DFT results

PBE gives Hf2WVO8 in C2/m, no. 12 (-1% biaxial strain in the (001) plane) a density of states within about 0.4 eV of the Fermi level of 0.437 states/eV per atom, a spin polarisation near the Fermi level of 65.60 %, a largest spin moment on one atom of 2.082 μB, an energy relative to the unstrained cell of 2.084 meV/atom and a mean in-plane stress, positive in tension of -2.639 GPa.
PBE predicts that Ga3PAs2 in P63mc (+0.8% biaxial strain in the (10-10) plane) has a mean electron effective mass of 0.03 m_e.
LDA gives PbVO2Se in P4/mmm, no. 123 a calculated band gap of 0.00 eV.
LDA gives MgCd2Zn3O6 in P3m1 (+2% biaxial strain in the (0001) plane) (remark: doubtful: the gap is so narrow that the bands may be inverted) a hole mass (harmonic mean over directions) of 0.445 m_e.
PBE0@PBE predicts that GaAl2Sb3 in Imm2 has a calculated band gap of 1.94 eV.
PBE gives Nb3Ti2N5 in I4/mmm, no. 139 a density of states within about 0.2 eV of the Fermi level of 0.433 states/eV per atom.
PW91 gives AlYO3 in P3m1, no. 156 a formation energy of -3.07 eV/atom. Experiment gives AlYO3 (perovskite, Pnma) a formation enthalpy of -3.7589 eV/atom (298 K).
LDA predicts that NbMoSe3Te in P3m1, no. 156 has a formation energy of -0.66 eV/atom.
r²SCAN predicts that a 2D slab of cadmium iodide (CdI2) (+3% biaxial strain in its plane) has a mean electron effective mass of 0.51 m_e.
LDA gives Zr2CO in P4/mmm, no. 123 a calculated band gap of 0.00 eV.
PBEsol gives zinc orthotellurate (Zn3TeO6) in R3, no. 146 (-3.6% biaxial strain in the (0001) plane) a strain normal to the (0001) plane of 3.499 %.
PBEsol predicts that iron diantimonide (FeSb2) in Pa-3, no. 205 has a volume of 20.4 Å³/atom. Measurements on FeSb2 (Pnnm) find a volume of 20.32 Å³/atom (diffraction).